| Crystal | Symmetry | System | Theory | Remark | Highest zone-center phonon [cm-1] | observed |
|---|---|---|---|---|---|---|
| LaOF | P4/nmm | on the lattice of PrOF | DFT (r2SCAN) | without LO-TO splitting | 519 | - |
| orthorhombic NiGe | Pnma | -1% uniaxial strain along [001] | hybrid DFT (HSE06) | without LO-TO splitting | 278 | - |
| rhodium | P6₃/mmc, hexagonal | - | hybrid DFT (HSE06) | without LO-TO splitting | 239 | - |
| Ta₃HfV₂C₆ | P4mm, tetragonal | - | PET-OMat-S (machine-learned potential) | without LO-TO splitting | 721 | - |
| trinickel silicide | Pm3̄m, cubic | ε = +2% along [110], all other strain components zero | GFN1-xTB (tight binding) | without LO-TO splitting | 154 | - |
| SrBaPCl | P3m1 | - | PET-OMAD-S+D3(BJ) (machine-learned potential) | without LO-TO splitting | 252 | - |
| B19 VPt | Pmma, orthorhombic | +3% strain applied along the [001] axis | DFT (r2SCAN) | without LO-TO splitting | 236 | - |
| L12 zirconium trialuminide | Pm3̄m, cubic | - | DFT (PBEsol) | without LO-TO splitting | 329 | - |
| TaWCr₂ | Fm3̄m, cubic | - | PET-OMAD-S (machine-learned potential) | without LO-TO splitting | 288 | - |
| SrPtGe3 | I4mm | +3.6% uniaxial strain along [001] | DFT (r2SCAN) | without LO-TO splitting | 215 | - |
| LiSr₂CuO₄ | P4/mmm, tetragonal | lattice parameters set to LiSr₂AgO₄ values | SevenNet-0 (machine-learned potential) | without LO-TO splitting | 455 | - |
| Ba3CaTa2O9 | P-3m1 | - | DFT (PBEsol) | without LO-TO splitting | 822 | - |
| Mg2SnO4 | Pbam | - | DFT (PBEsol) | without LO-TO splitting | 675 | - |
| lanthanum diarsenide | P2₁/m, monoclinic | - | DFT (r2SCAN) | without LO-TO splitting | 178 | - |
| Y₂Ni₂Te | P6̄m2, hexagonal | (0001) in-plane biaxial strain of +2% | DFT (PBEsol) | without LO-TO splitting | 229 | - |
| Cd₃ZnTe₄ | Amm2, orthorhombic | +3% strain applied along the [100] axis | bond-order (force field) | without LO-TO splitting | 220 | - |
| HfZrSe₂Te₂ | C2/m, monoclinic | (100) in-plane biaxial strain of -2.4% | rVV10 | without LO-TO splitting | 224 | - |
| Ba3LaO4 | C2/m | -1.5% biaxial strain in the (001) plane | DFT (r2SCAN) | without LO-TO splitting | 372 | - |
| Cd₄HgZnS₆ | P3m1, trigonal | - | hybrid DFT (HSE06) | without LO-TO splitting | 321 | - |
| Cd₄S₂SeTe | R3m, rhombohedral | +1.5% strain applied along the [11̄00] axis | DFT (PBEsol) | without LO-TO splitting | 284 | - |
| Na₂InSbI₆ | R3, rhombohedral | - | PET-OMAD-S (machine-learned potential) | without LO-TO splitting | 142 | - |
| FeGa₂Si | P6₃/mmc, hexagonal | - | HISS | without LO-TO splitting | 394 | - |
| SrCaAuSb | F4̄3m, cubic | - | N12 | without LO-TO splitting | 152 | - |
| K₄SiGeP₄ | I222, orthorhombic | - | DFT (PBEsol) | without LO-TO splitting | 445 | - |
| beryllium selenide | P3̄m1, trigonal | - | rVV10 | without LO-TO splitting | 483 | BeSe (F-43m): highest zone-centre phonon = 501 cm⁻¹ (film, Raman scattering) |
| ScIn₂AlO₆ | C2/m, monoclinic | - | MACE-MPA-0 (machine-learned potential) | without LO-TO splitting | 656 | - |
| TiCo₂Al₂ | I4/mmm, tetragonal | at p = 6 GPa | DFT (r2SCAN) | doubtful; without LO-TO splitting | 350 | - |
| CuAl₂AsS₂ | I4̄m2, tetragonal | lattice parameters set to CuAl₂AsSe₂ values | PET-OMat-S (machine-learned potential) | without LO-TO splitting | 387 | - |
| MgCdHg₂Te₄ | Pm, monoclinic | - | PET-MAD-S 1.6 (machine-learned potential) | without LO-TO splitting | 249 | - |
| TiMnSb | P4/nmm, tetragonal | - | DFT (PBEsol) | without LO-TO splitting | 309 | - |
| IrPt | Pmma, orthorhombic | - | DFT (PBEsol) | without LO-TO splitting | 192 | - |
| NaCdIrH₆ | F4̄3m, cubic | at p = 5 GPa | DFT-LDA | without LO-TO splitting | 2121 | - |